DFT results

InSc$_{4}$SiC$_{2}$ (P$\bar{6}$m2), constrained to the Sc$_{4}$InGeC$_{2}$ lattice
functional: HSE
electronic density of states near the Fermi level (within about 0.2 eV): 0.212 states/eV per atom

RhCo2Al4 (R-3m)
functional: optPBE-vdW
formation energy from the elements: -0.63 eV per atom

MgInAlS<sub>4</sub> (I-4, No. 82)
functional: r2SCAN+D4
max. Γ phonon freq. (computed cell): 453.9 1/cm

caesium platinide (Fm-3m, No. 225)
functional: LDA
volume per atom: 38.6 A^3/atom

8H-zinc monosulfide (P6<sub>3</sub>mc, No. 186), -1.2% biaxial strain in the (10-10) plane
functional: GGA-PBEsol
remark: without LO-TO splitting
highest Γ-point phonon frequency: 345 1/cm
measured: unstrained ZnS (F-43m): highest zone-centre phonon 276.9 cm⁻¹ (inelastic neutron scattering at room temperature)

Sn<sub>4</sub>O<sub>2</sub>F<sub>2</sub>IBr (Cmm2, No. 35)
functional: r²SCAN
relative permittivity ε<sub>r</sub> (electronic contribution, averaged over directions): 5.467
n<sub>avg</sub> (long-wavelength limit, mean over directions): 2.338

Ca<sub>2</sub>N<sub>2</sub>S (C2/c, No. 15), +0.8% uniaxial strain along [010]
functional: r²SCAN
remark: doubtful: the differences between the cells may be largely numerical noise or rounding; without LO-TO splitting
highest Γ-point phonon frequency: 1583 1/cm

ThCdNAs (R-3m, No. 166), -1.5% uniaxial strain along [11-20]
functional: HSE
volume per atom: 20.7 A^3/atom